crystal & symmetry & system & method & remark & result & experiment \\
\hline
monoclinic Zr2Se3Te & Cm & - & PBE+D3(BJ) & - & density of states within about 0.2 eV of the Fermi energy 0.149 states/eV per atom & - \\
rhombohedral ZnCdTe2 & R3m & - & LDA & - & formation energy -0.36 eV atom⁻¹ & - \\
cubic Be4Se3S & P-43m & -3% biaxial strain in the (111) plane & PBE & - & a-axis length 5.025 angstrom; calculated density 3.998 g/cc; average nearest-neighbor distance 2.139 angstrom; distance from sulfur to the closest atom in its first coordination shell 2.101 angstrom; maximum first-shell bond length around sulfur 2.146 angstrom; strain component in the direction normal to (111) 1.181 % & - \\
rhombohedral YAgS2 & R-3m & on the lattice of NaYS2 & HSE06@PBE & - & computed direct gap Eg,dir 3.704 eV & - \\
Ta2Ti3CN4 & Cm & - & PET-MAD-S 1.6 (machine-learned potential) & - & K0 250 GPa & - \\
γ-GaSe & R3m & - & r2SCAN+D3(BJ) & - & computed direct gap Eg,dir 1.440 eV & band gap 2.0 eV \\
orthorhombic Pt2GeSi & Pmc2_1 & - & PBE & - & maximum first-shell bond length around silicon 2.994 angstrom & - \\
NbCu & P4/mmm & - & PBE & - & K0 162 GPa & - \\
willemite-II Si3N4 & - & - & GLLB-SC & doubtful & hole effective mass mh* harmonically averaged over directions 1.263 m₀ & - \\
HfZrGe2Se8 & C222 & at 2 GPa & PBE & - & V/N 26.0 Å^3/atom & - \\
HfSn3Se8 & P1 & - & PBE & - & formation energy -0.40 eV atom⁻¹ & - \\
ZrTa3Si4 & Pmm2 & - & PBEsol & - & calculated density 9.597 g/cc; average nearest-neighbor distance 2.642 angstrom; a-axis length 3.388 angstrom; cell length b 7.889 angstrom; lattice parameter c 4.832 angstrom; Ta-site bond distance averaged over the first neighbor shell 2.851 angstrom & - \\
monoclinic TaSbO5 & Pm & - & PET-MAD-S 1.6 (machine-learned potential) & without LO-TO splitting & ω_max(Γ) 884 cm^-1 & - \\
monoclinic AlGa6N7 & C2/m & +1% biaxial strain in the (100) plane & SevenNet-l3i5 (machine-learned potential) & - & strain energy 1.332 meV per atom; mean biaxial stress (tension positive) 2.159 GPa & - \\
β-Co & - & - & WC & - & computed Eg 0.00 eV & band gap 0 eV (A1, metallic, no gap) \\
Y2SiGeO7 & Cm & - & MACE-MPA-0 (machine-learned potential) & - & V/N 14.0 Å^3/atom & - \\
tetragonal TiZrPb2O6 & P4mm & -3% biaxial strain in the (001) plane & SevenNet-l3i5+D3(BJ) (machine-learned potential) & - & strain energy 10.17 meV per atom; mean biaxial stress (tension positive) -3.510 GPa & - \\
CdGeO3 & R-3c & +1% biaxial strain in the (0001) plane & r2SCAN & - & electron band mass 0.20 m₀ & - \\
RuNi3Si4 & R3 & - & r2SCAN+rVV10 & - & formation energy -0.51 eV atom⁻¹ & - \\
rhombohedral Fe2BiLaO6 & R3 & +0.8% biaxial strain in the (0001) plane & HSE06 & - & highest spin magnetic moment among all atomic sites 4.052 Bohr magnetons & - \\
In2Al2NAs3 & R3m & - & PET-OMat-S (machine-learned potential) & - & formation energy -0.17 eV atom⁻¹ & - \\
orthorhombic MnCdTe2 & Pmmm & +2.4% shear strain between [010] and [100] & CHGNet 0.3.0 (machine-learned potential) & - & strain energy 0.486 meV per atom; shear stress σs 0.246 GPa & - \\
trigonal PdCs2C2 & P-3m1 & at 0.5 GPa & GW (G0W0 from LDA) & - & computed Eg 2.40 eV & - \\
monoclinic RuPtIr2Si4 & Pm & - & rSCAN & - & computed Eg 0.00 eV & - \\